Simulation summary

- ZnCaOS [P63mc], with r2SCAN cell and atomic positions: QSGW with the vertex calculated E_g (direct) 4.83 eV [experimental value: band gap = 3.7 eV (hexagonal)]
- CsCdInTe3 [C2/c], on the r2SCAN+rVV10 structure: G₀W₀@HSE06 calculated E_g (direct) 2.72 eV [experimental value: band gap = 1.78 eV (direct)]
- Sr2Bi2O5 [Pnma]: BEEF-vdW calculated E_g (direct) 2.37 eV
- InPS4 [I-4], with r2SCAN cell and atomic positions: QSGW with the vertex calculated E_g (direct) 4.26 eV [experimental value: band gap = 3.44 eV]
- antifluorite K2Se, r2SCAN+rVV10 optimized structure: G₀W₀@r2SCAN calculated E_g (direct) 4.18 eV
- Cs3Nb2AsSe11 [Cc], on the r2SCAN+rVV10 structure: mBJ calculated E_g (direct) 1.65 eV
- Cu3PS4 [Pmn21], with r2SCAN cell and atomic positions: HLE17 calculated E_g (direct) 1.51 eV
- TiS3 [P21/m], r2SCAN+rVV10 optimized structure: r2SCANh calculated E_g (direct) 1.09 eV [experimental value: optical gap = 1.07 eV (at an unstated temperature, from the photocurrent's spectrum, on interconnected ribbons)]
- half-Heusler NiHoSb, with r2SCAN cell and atomic positions: r2SCANh (remark: 4f levels left out) calculated E_g (direct) 1.66 eV
- alpha-Zn2BaAs2 [Pnma], with r2SCAN cell and atomic positions: evGW0 calculated E_g (direct) 0.98 eV
- wurtzite-stannite CdCu2SiS4, with r2SCAN cell and atomic positions: PBE0 calculated E_g (direct) 3.02 eV [experimental value: band gap = 2.45 eV (orthorhombic)]
- tetragonal spinel NbZnLiO4: B3LYP calculated E_g (direct) 4.97 eV
- ZrS3 [P21/m]: vdW-DF3-opt2 calculated E_g (direct) 1.18 eV [experimental value: smallest direct gap = 2.57 eV (ZrSe3 type, single crystal, E perpendicular to b, optical absorption)]
- antifluorite Mg2Ge [Fm-3m]: vdW-DF3-opt2 calculated E_g (direct) 1.05 eV [experimental value: smallest direct gap = 1.64 eV (antifluorite, E0 transition at k = 0, tentative assignment, electroreflectance)]
- SnSr2S3F2 [Pnma], with r2SCAN cell and atomic positions: G₀W₀@PBE calculated E_g (direct) 3.67 eV
- Cs4Ge(P2Se6)2 [Pca21], on the r2SCAN+rVV10 structure: G₀W₀@r2SCAN, plus r2SCAN's shift by spin-orbit coupling calculated E_g (direct) 2.69 eV
- Pb2O3 [P21/c], with r2SCAN cell and atomic positions: QSGW calculated E_g (direct) 2.87 eV
- CdSiP2 [I-42d], on the r2SCAN structure: G₀W₀@r2SCAN, plus r2SCAN's shift by spin-orbit coupling calculated E_g (direct) 2.12 eV [experimental value: smallest direct gap = 2.65 eV (298 K)]
- Sn2ZnSr2OS6 [P-421m]: r2SCANh calculated E_g (direct) 3.22 eV [experimental value: band gap = 3.52 eV]
- rutile TiO2: HSE06+D3 calculated E_g (direct) 3.47 eV [experimental value: smallest direct gap = 3.2 eV (rutile)]
- wurtzite-stannite CdCu2GeS4, with r2SCAN cell and atomic positions: DD-RSH-CAM with spin-orbit coupling calculated E_g (direct) 2.23 eV [experimental value: band gap = 2.05 eV (orthorhombic)]
- 2H-WSe2, r2SCAN+rVV10 optimized structure: an optimally tuned hybrid with spin-orbit coupling calculated E_g (direct) 1.61 eV [experimental value: smallest direct gap = 1.62 eV (spectroscopic ellipsometry)]
- K2ZnSn2Se6 [P4/ncc]: HSE06 calculated E_g (direct) 2.65 eV
- 3R-AlCuO2: RPBE calculated E_g (direct) 2.62 eV
- Sn2Hg3K2S8 [Aea2]: r2SCAN0 calculated E_g (direct) 3.87 eV
- m-GaTe, r2SCAN+rVV10 optimized structure: QSGW with the vertex calculated E_g (direct) 1.97 eV [experimental value: band gap = 1.66 eV (298 K)]
- YCsTe3O8 [R-3], with r2SCAN cell and atomic positions: G₀W₀@r2SCAN calculated E_g (direct) 5.40 eV
- Hg3Se2Br2 [C2/m], r2SCAN+rVV10 optimized structure: DD-RSH-CAM with spin-orbit coupling calculated E_g (direct) 3.02 eV [experimental value: band gap = 2.22 eV (direct)]
- RuSe2 [Pa-3]: r2SCAN0 calculated E_g (direct) 2.57 eV
- yellow-phase PbCsI3, r2SCAN+rVV10 optimized structure: LC-ωPBE calculated E_g (direct) 7.65 eV
- NaBa2Cu3S5 [C2/m]: r2SCAN0 calculated E_g (direct) 3.04 eV
- cubic double perovskite NbAlSr2O6: PBE0 calculated E_g (direct) 5.37 eV